Q: What does PBEsol give for In4PSb2As in Pm?
A: The highest zone-centre vibration of the computed cell is 295.4 cm⁻¹ and the energy of mixing from In4PSb3 and In4PAs3 in the Pmm2 structure is 3.853 meV/atom.

Task: estimate the PBE+D3(BJ) result for Hf_Sn (site 3 of 3) in Sn3S2Se4 in #156 (site fraction 1/12).
Answer: calculated widest gap near the Fermi level 0.343 eV and calculated gap between filled and empty levels 0.343 eV

Q: What does PBE give for a neutral Mg vacancy in MgCd2ZnTe4 in I-4 (32-atom cell) (remark: doubtful)?
A: The net spin moment of the cell is 0.468 μB and the largest spin moment on one atom is 0.031 μB.

Q: What does MACE-MPA-0+D3(BJ) (machine-learned potential) give for Sb2SeTe2 in Cm?
A: The formation energy is -0.19 eV/atom.

Q: What does LDA give for a neutral Bi-on-Sb antisite (site 1 of 3) in a sheet of BiSb3Se6 (20-atom cell, from the pure elements)?
A: The formation energy is -0.23 eV.

Q: What does LDA give for neutral V_Zr in ordered Hf0.5Zr0.5O2 in #7 (24-atom host supercell, chemical potentials taken from the elemental phases) (remark: doubtful: it includes the strain energy of another functional's geometry)?
A: The formation energy is 16.97 eV.

Task: estimate the SevenNet-0 (machine-learned potential) result for YScAl4N6 in Cm.
Answer: bulk modulus 175 GPa

Task: estimate the PBE result for Zr_Bi in a sheet of BiSbSe3 (site fraction 1/7) (remark: doubtful).
Answer: net spin moment of the cell 0.226 μB and largest spin moment on one atom 0.056 μB

Q: What does PBEsol give for AlInGaAs3 in #9?
A: The electron effective mass is 0.04 m_e.

Task: estimate the PBEsol result for an ultrathin sheet of CrAsS4 (remark: not the ground state).
Answer: magnetic moment 0.48 μB/atom

Q: What does r2SCAN+D3(BJ) give for an ultrathin sheet of Nb2W2MoS10 in #8 (1-layer-thick film)?
A: The density of states within about 0.2 eV of the Fermi level is 0.331 states/eV per atom.

Q: What does PBEsol give for Zn substituting for Al (9-fold site) in Mn3Ir2Al3 in P-6m2 (16.7% Zn) (remark: doubtful: the average over energy may be far from the value at the Fermi level itself, and can even change the other way)?
A: The spin polarisation near the Fermi level is -14.38 %.

Task: estimate the PBE+D3(BJ) result for BiSb3Se3Te3 in #8.
Answer: lattice constant a 19.90 Å, lattice constant b 4.174 Å, lattice constant c 7.192 Å, density 6.679 g/cm³, mean distance to the nearest neighbour 2.889 Å and β of the conventional cell 96.31 °

Q: What does PBE+D4 give for a (001) thin film of CuAsS (slab thickness of about 11 Å)?
A: The work function is 4.80 eV.

Task: estimate the PBE+D3(BJ) result for a sheet of Zr2N2ClBr in R3m (2 layers).
Answer: mean distance to the nearest neighbour 2.364 Å, height between the outermost atoms 15.87 Å and mean spacing of the layers 9.472 Å

Task: estimate the PBEsol result for Ga3AlIn2N6 in #157 (remark: doubtful).
Answer: mean electronic relative permittivity 6.453 and long-wavelength refractive index (mean over directions) 2.540

Task: estimate the r2SCAN result for the (11-20) surface plane of In2AlP3 in #156 (film thickness 8.1 Å).
Answer: ionization potential 5.67 eV

Task: estimate the rSCAN result for NaAg3Ge2S6 in #1 (remark: doubtful: it includes the strain energy of another functional's geometry).
Answer: formation energy -0.47 eV/atom

Task: estimate the PBE result for the (010) surface of IrPtGeSi in P21/m (7.3 Å film).
Answer: surface energy 1.60 J/m2

Task: estimate the LDA result for 4H-SiC in #186 (remark: doubtful: it includes the strain energy of another functional's geometry).
Answer: formation energy -0.24 eV/atom
Experiment gives it a formation enthalpy of -66.6 kJ/mol, or -0.345 eV/atom (4H).

Q: What does PBE give for Sr2CuO4 in #139 (remark: doubtful)?
A: The density of states within about 0.2 eV of the Fermi level is 0.486 states/eV per atom.

Task: estimate the PBEsol result for ordered ZnSn0.5Si0.5O3 in #146.
Answer: volume 9.9 Å³/atom

Task: estimate the r2SCAN result for Ga2AlSb3 in C2221.
Answer: calculated widest gap near the Fermi level 0.872 eV and calculated gap between filled and empty levels 0.872 eV

Task: estimate the PBEsol result for the (100) surface plane of ordered Zr0.5Ti0.5Si in #11 (film thickness 10.3 Å).
Answer: mean distance to the nearest neighbour 2.547 Å, distance between the film's outermost nuclei 8.757 Å and shortest distance between two atoms 2.411 Å

Task: estimate the SevenNet-l3i5 (machine-learned potential) result for Sn3PbTe4 in #221.
Answer: formation energy -0.32 eV/atom

Task: estimate the HSE06@PBE result for the (11-20) surface plane of HgZn2Te3 in #156 (film thickness 6.6 Å).
Answer: calculated smallest direct gap 2.120 eV

Task: estimate the LDA result for the (0001) surface plane of MoPb2 in #180 (film thickness 10.1 Å).
Answer: work function 3.99 eV

Q: What does rev-vdW-DF2 give for an ultrathin sheet of TaMoO4 in #6 (1-layer-thick film)?
A: The mean distance to the nearest neighbour is 2.053 Å, the height between the outermost atoms is 2.395 Å, the lattice constant a is 2.898 Å and the lattice constant b is 5.029 Å.

Q: What does PBE give for a neutral Sb vacancy in PbSb2O6 in P-31m (27-atom cell)?
A: The mean outward shift of the defect site's first shell of neighbours is 0.209 Å and the largest shift of a host atom is 0.270 Å.

Task: estimate the LDA result for an ultrathin sheet of 2H-TaS2 in #194 (2L).
Answer: work function 6.20 eV
Experimentally, TaS2 (P63/mmc) has a work function of 5.6 eV.

Task: estimate the PBEsol result for the (100) surface plane of ordered Sn0.5Ge0.5 in #51 (slab thickness 6.5 Å, H-passivated).
Answer: ionization potential 4.56 eV

Q: What does PET-OMat-S (machine-learned potential) give for an ultrathin sheet of ordered HfSnTe0.5S1.5Se2?
A: The formation energy is -0.82 eV/atom.